{"compound": "GeBi2Te4", "system": "Pb substituting for Bi in a sheet, under +1% of biaxial strain in its plane, 1 in 8", "method": "PBEsol", "remark": "doubtful: the k-mesh, or the interpolation on it, may be too coarse", "electron work function [eV]": 5.28}
{"compound": "orthorhombic PtSi(100) surface", "space_group": "Pnma", "system": "thickness t = 11.2 Å", "method": "RPBE", "electron work function [eV]": 4.80, "measured": "PtSi (Pnma): work function 4.97 eV"}
{"compound": "CuO(101) surface", "space_group": "P42/mmc", "system": "thickness t = 15.1 Å", "method": "r²SCAN", "electron work function [eV]": 5.46, "measured": "CuO (tenorite, C2/c): work function 5.3 eV"}
{"compound": "V2CB", "system": "(110) film, about 8 Å thick ({100} on the underlying cubic axes)", "method": "PBEsol", "electron work function [eV]": 4.59}
{"compound": "TiNbRu2(110) surface", "space_group": "Fm-3m", "system": "thickness t = 6.6 Å", "method": "LDA", "electron work function [eV]": 4.45}
{"compound": "NbMoN2(11-20) surface", "space_group": "P-6m2", "system": "thickness t = 5.9 Å", "method": "PBEsol", "electron work function [eV]": 4.05}
{"compound": "bcc Fe(001) surface", "system": "thickness t = 4.3 Å", "method": "PBE", "electron work function [eV]": 3.80, "measured": "work function 4.67 eV ((001) face)"}
{"compound": "BiSb3Te6", "system": "P substitutional on Te (P_Te) (site 1 of 6) in a sheet, 1 out of 12", "method": "PBE", "remark": "doubtful", "electron work function [eV]": 5.07}
{"compound": "Be2YNbSi2(11-20) surface", "space_group": "P-3m1", "system": "thickness t = 7.5 Å", "method": "PBE", "electron work function [eV]": 4.18}
{"compound": "Na3Sn(100) surface", "space_group": "I4/mmm", "system": "thickness t = 4.8 Å", "method": "PBEsol", "electron work function [eV]": 2.69}
{"compound": "Sr", "space_group": "Im-3m", "system": "(001) surface, 7.0 Å film", "method": "r²SCAN+rVV10", "electron work function [eV]": 2.66, "measured": "Sr (phase not stated): work function 2.59 eV (polycrystal, not well substantiated, thermionic)"}
{"compound": "TaRu2Al(110) surface", "space_group": "P4/mmm", "system": "thickness t = 8.8 Å", "method": "LDA", "electron work function [eV]": 4.94}